Calculated properties

## zirconium titanate (ZrTiO$_4$) (space group Pmma), (100) surface, 9.7-Å-thick slab
LDA results
computed E$_{gap}$: 2.13 eV
expt.: bulk ZrTiO4 (alloy, Pbcn): band gap = 3.65 eV (diffuse reflectance at room temperature)

## YCu2 (space group Imma), (100) surface, 6.4 Å film
LDA results
computed E$_{gap}$: 0.00 eV
expt.: bulk YCu2 (Imma): band gap = 0 eV (a metal, no gap)

## wurtzite indium(III) antimonide, (11$\bar{2}$0) surface, 9.2-Å-thick slab
r2SCAN results
computed E$_{gap}$: 1.29 eV
expt.: bulk InSb (zincblende, F-43m): band gap = 0.17 eV (300 K)

## GaAlO3 (space group R-3), (0001) surface, 4.5 Å film
PBE0@PBE results
computed E$_{gap}$: 5.16 eV
expt.: GaAlO3 (alloy, R-3c): band gap = 6.45 eV (film, XPS energy-loss onset)

## CdI2-type platinum(IV) selenide, two-dimensional crystal, number of layers: 3
vdW-DF-C09 results
remark: doubtful: so small a gap may close between the k-points
computed E$_{gap}$: 0.05 eV
expt.: PtSe2 (1T bilayer, P-3m1): band gap = 0.62 eV (few layers, film, 2 layers, scanning tunneling spectroscopy)

## PtSnS$_4$ (space group P2/m), two-dimensional crystal, thickness 1 layer
HSE06@PBE results
computed E$_{gap}$: 2.05 eV

## Ta3Nb2VAsP5 (space group Cm)
PBE results
computed E$_{gap}$: 0.00 eV

## calcite-type cadmium(II) carbonate
GLLB-SC results
computed E$_{gap}$: 4.93 eV

## wurtzite cadmium(II) sulfide (space group P6$_3$mc)
PBEsol results
computed E$_{gap}$: 0.95 eV
expt.: band gap = 2.42 eV (wurtzite, at Γ)

## Co$_2$Rh (space group Immm), (010) surface, 7.2-Å-thick slab
PBE results
computed E$_{gap}$: 0.00 eV

## nickel subsulphide (Ni$_3$S$_2$), thin film exposing the (10$\bar{1}$1) face, thickness of about 12 Å, with substitution of the outermost Ni by Ga
r2SCAN+rVV10 results
computed E$_{gap}$: 0.00 eV

## InAlGa2O6 (space group R3)
PBE0@PBE results
computed E$_{gap}$: 4.70 eV

## tetragonal zirconium oxide, (101) surface, 8.8-Å-thick slab
HSE06@PBE results
computed E$_{gap}$: 5.75 eV
expt.: bulk ZrO2 (tetragonal, P42/nmc): band gap = 5.8 eV

## Nb$_2$TaN$_5$ (space group Cmc2$_1$)
PBE0@PBE results
computed E$_{gap}$: 2.75 eV

## VTaO$_5$ (space group P2$_1$/m), (010) surface, 3.7-Å-thick slab
HSE06 results
computed E$_{gap}$: 3.32 eV

## TiNbSi2 (space group Immm), (100) surface, 7.1 Å film
PW91 results
computed E$_{gap}$: 0.00 eV

## Ga3PAsSb (space group P3m1)
HSE06 results
computed E$_{gap}$: 0.45 eV

## HfTaSi (space group Ima2), (010) surface, 9.5 Å film
r2SCAN results
computed E$_{gap}$: 0.00 eV

## L12 InAg$_3$
PBEsol+SOC results
computed E$_{gap}$: 0.00 eV

## Cd$_2$Li$_4$SiGeO$_8$ (space group C2)
PBE+D3 results
computed E$_{gap}$: 2.60 eV

## Ga$_3$Al$_2$ScAs$_6$ (space group P31m)
r2SCANh results
computed E$_{gap}$: 1.76 eV

## Nb$_2$Ta$_2$YLa$_3$O$_{16}$ (space group C2)
HSE06 results
computed E$_{gap}$: 5.34 eV

## Hg2ZnS3 (space group Imm2)
HSE06 results
computed E$_{gap}$: 1.08 eV

## SnGeSeTe (space group Pm), two-dimensional crystal, number of layers: 2
r2SCAN results
computed E$_{gap}$: 0.21 eV